formula & space group & case & functional & remark & net spin moment [μB per atom] & measured \\
\hline
Ni$_{4}$Cu$_{5}$ & I4/mmm, #139 & (110) face, 10.5-Å-thick slab & PBEsol & - & 0.12 & - \\
Pt$_{4}$NiCu$_{5}$ & - & (100)-oriented film, around 13 Å in thickness, indices relative to the ordered structure's axes, outermost Cu exchanged for Ru & r2SCAN & - & 0.43 & - \\
Pd$_{2}$Co$_{8}$Ni & C2/m, #12 & - & r2SCAN & - & 1.49 & - \\
Ti$_{2}$Co & I4/mmm, #139 & - & HSE06 & - & 0.16 & - \\
FeAl$_{2}$Cd$_{4}$ & C2/m, #12 & - & r2SCAN & - & 0.26 & - \\
trigonal Li3CeBi2 & P-3m1 & (10-10) surface, 12.1-Å-thick slab & r2SCAN & - & 0.17 & - \\
CrClBr$_{2}$ & C2/m, #12 & - & r2SCAN+rVV10+SOC & - & 0.75 & - \\
TiCo & P4/mmm & - & PBEsol & - & 0.36 & - \\
Pt$_{2}$Ni & I4/mmm, #139 & (001) face, 22.0-Å-thick slab & rVV10 & - & 0.54 & - \\
Rb$_{2}$CoF$_{4}$ & I4/mmm, #139 & - & BLYP & - & 0.43 & - \\
Fe$_{4}$Pt & I4/m, #87 & (110) face, 4.6-Å-thick slab & HSE06 & - & 2.74 & - \\
CuWO4 & P21/c & (001) surface, 10.5 Å film & r2SCAN & not the ground state; doubtful: two programs disagree under PBEsol & 0.17 & - \\
Ni8Cu & I4/mmm & - & PBEsol & - & 0.52 & - \\
MnHgTe$_{2}$ & R$\bar{3}$m, #166 & - & LDA & - & 0.80 & - \\
SrIr$_{2}$O$_{6}$ & P$\bar{3}$1m, #162 & - & HSE06 & - & 0.44 & - \\
UCoAs$_{2}$ & P4/nmm, #129 & - & r2SCAN & - & 0.63 & saturation moment per atom = 0.45 μB \\
VCr$_{2}$Pt$_{8}$ & Immm, #71 & (001) face, 5.8-Å-thick slab & vdW-DF2 & - & 0.60 & - \\
Pd$_{2}$NiAu & R$\bar{3}$m, #166 & (10$\bar{1}$0) face, 7.9-Å-thick slab & PBEsol & - & 0.33 & - \\
Co$_{3}$Cu & - & (11$\bar{2}$0)-oriented film, roughly 7 Å in thickness, corresponding to a {110} face of the cubic parent & WC & - & 1.24 & - \\
CaLaCo$_{4}$As$_{4}$ & P4/mmm, #123 & (101) face, 3.7-Å-thick slab & HSE06 & - & 0.68 & - \\
Fe$_{2}$Co$_{3}$Ge & P$\bar{3}$m1, #164 & - & HISS & - & 1.83 & - \\
VCrRuGa & F$\bar{4}$3m, #216 & - & OFR2 & doubtful & 0.48 & - \\
Ti$_{2}$Ag$_{3}$ & P4/nmm, #129 & (100) face, 6.7-Å-thick slab & PBEsol & - & 0.19 & - \\
CmAs & Fm$\bar{3}$m, #225 & (001) face, 8.7-Å-thick slab & PBEsol & - & 3.49 & - \\